Computed values

We ran r2SCAN on NbIrGe (space group Pnma, No. 62) and found that its volume is 15.6 Å³/atom. In experiments on it, the volume is 15.52 Å³/atom (diffraction).

We ran r²SCAN+rVV10 on the (101) surface of In2S3 (space group I41md) and found that its surface energy is 0.52 J/m2.

When orthorhombic perovskite BaTiO₃ is calculated with an independent-particle absorption spectrum (r²SCAN, shifted to HSE06's gap), the calculated height of the onset of absorption above the band gap is 0.48 eV, the birefringence at 589 nm is 0.080 and the refractive index at 589 nm is 2.28. In experiments on BaTiO3 (Amm2), the size of the birefringence is 0.115 (orthorhombic, single crystal, 273 K, n_a - n_b, orthorhombic axes, a polar) and the refractive index is 2.395 (orthorhombic, at 589 nm, least principal value).

We ran r²SCAN+U on Li4Ni(PO4)2 (space group P21/c) and found that its bulk modulus is 47 GPa.

We ran r2SCAN on Hf₆Sn₂As (space group P6̄2m, No. 189) and found that its net moment is 0.00 μB/atom.

We ran r2SCAN on Rb₂SnAs₂ (space group Ibam, No. 72) and found that its net moment is 0.00 μB/atom.

When Sr9Cu2Zn4O14 (space group C2/m) is calculated with r2SCAN, the net moment is 0.00 μB/atom.

We ran the bands' velocities (r²SCAN, with PBEsol's spin-orbit correction) on Rh₄GeSb₃ (space group Pm, No. 6) and found that its plasma energy in r2SCAN, with any correction for spin-orbit coupling is 3.19 eV.

When 3R-MoS₂ (space group R3m, No. 160) is calculated with HSE06+D3, the energy of formation is -0.97 eV/atom. Experiment gives MoS2 (P63/mmc) a formation enthalpy of -276 kJ/mol, or -0.952 eV per atom.

When U2Ga3Al (space group P63/mmc) is calculated with r2SCAN, the largest atomic moment is 1.80 μB, the magnetisation is 0.00 T, the size of the spin polarisation at Fermi level is 0.00 % and the lead of parallel spins over the best other order is -98 meV per magnetic atom.

When CsSnS3 (space group P-1) is calculated with HSE06, the calculated least direct gap is 2.75 eV. Measurements on CsSnS3 (P-1) find a band gap of 2.44 eV (triclinic).

We ran r²SCAN, quasi-harmonic to first order on ZnMnSnO₄ (space group P4₁22, No. 91) and found that its mean linear thermal expansion at 300 K by r2SCAN is 6.7 10⁻⁶/K, its mean linear thermal expansion from 300 to 1000 K by r2SCAN is 8.1 10⁻⁶/K, its mean Grüneisen parameter at 300 K by r2SCAN is 1.11 and its thermal pressure coefficient at 300 K by r2SCAN is 3.04 MPa/K.